Computed values

Within MACE-MPA-0+D3(BJ) (machine-learned potential), HfTiZr2S6Se2 (space group Cm) is found to have a V/N of 21.8 Å³/atom. Within DFT-PBEsol, Mg<sub>2</sub>ScPd<sub>2</sub> (space group C2/m) is found to have a V/N of 17.3 Å³/atom. Within MEAM (force field), Pt<sub>2</sub>Cu<sub>3</sub> (space group R-3m) (under biaxial strain of +2.4% in the (0001) plane) is found to have a V/N of 13.7 Å³/atom. magnesium metavanadate (space group C2/m) was studied in MACE-MPA-0 (machine-learned potential), where its V/N equals 14.3 Å³/atom. When MgV2O6 (C2/m) is measured, the volume is 11.28 Å³/atom (diffraction). trinickel boride (space group R-3c) was studied in DFT-r2SCAN, where its V/N equals 9.8 Å³/atom. Experimentally, Ni3B (Pnma) has a volume of 9.48 Å³/atom (293 K, diffraction). SrPd2SiP (space group I4mm) was studied in DFT-HSE06, where its V/N equals 17.9 Å³/atom. Within DFT-PBEsol, ZrVIr (space group Imma) is found to have a V/N of 16.1 Å³/atom. Within rVV10, In4BiSb3S4 (space group P1) is found to have a V/N of 30.4 Å³/atom. epsilon-molybdenum trioxide (uniaxial strain ∥ [001]: +1.5%) was studied in r2SCAN+rVV10, where its V/N equals 12.5 Å³/atom. As measured, unstrained MoO3 (Pnma) has a volume of 12.68 Å³/atom (293 K, diffraction). ScAlB<sub>2</sub>N<sub>4</sub> (space group Pm) was studied in DFT-r2SCAN, where its V/N equals 8.9 Å³/atom. Within HISS, SrLiSi (space group P6<sub>3</sub>/mmc) is found to have a V/N of 24.7 Å³/atom. Sc3PdO (space group I4/mcm) was studied in MACE-MPA-0 (machine-learned potential), where its V/N equals 16.7 Å³/atom. Within DFT-PBEsol, B<sub>3</sub>N<sub>2</sub>As (space group I-4m2) is found to have a V/N of 8.1 Å³/atom. Within DFT (LDA), CsNaGe<sub>2</sub>H<sub>6</sub> (space group Pm) is found to have a V/N of 16.6 Å³/atom. Within PET-MAD-S 1.6 (machine-learned potential), CuGa<sub>3</sub>As<sub>2</sub>Se<sub>2</sub> (space group P-4m2) (pressure: 1.5 GPa) is found to have a V/N of 21.9 Å³/atom. NiAs-type beryllium telluride (space group P6<sub>3</sub>/mmc) was studied in GFN1-xTB (tight binding), where its V/N equals 17.8 Å³/atom. Zn<sub>4</sub>O<sub>3</sub>S (space group I-42m) (pressure: 4 GPa) was studied in optB88-vdW, where its V/N equals 13.6 Å³/atom. Within DFT-r2SCAN, YZn<sub>3</sub> (space group Pm-3m) is found to have a V/N of 18.9 Å³/atom. In the lab, YZn3 (Pnma) shows a volume of 18.62 Å³/atom (diffraction). Within r2SCAN+rVV10, SrNiAuZn2 (space group Cmcm) is found to have a V/N of 19.0 Å³/atom. Within DFT-HSE06, NbW2Mo9 (space group Immm) (+0.75% biaxial strain in the (010) plane) is found to have a V/N of 15.8 Å³/atom. Li<sub>2</sub>AgBiBr<sub>6</sub> (space group R3) (under biaxial strain of +2% in the (0001) plane) was studied in MACE-MPA-0 (machine-learned potential), where its V/N equals 29.7 Å³/atom. Within DFT-r2SCAN, SrRu<sub>2</sub>GeAs (space group I4mm) is found to have a V/N of 19.2 Å³/atom. cubic zinc selenide (under biaxial strain of +2% in the (110) plane) was studied in DFT-r2SCAN, where its V/N equals 23.3 Å³/atom. Experiment gives unstrained ZnSe (F-43m) a volume of 22.55 Å³/atom (diffraction). Within DFT-r2SCAN, KNaZn2P2 (space group P4mm) is found to have a V/N of 21.1 Å³/atom.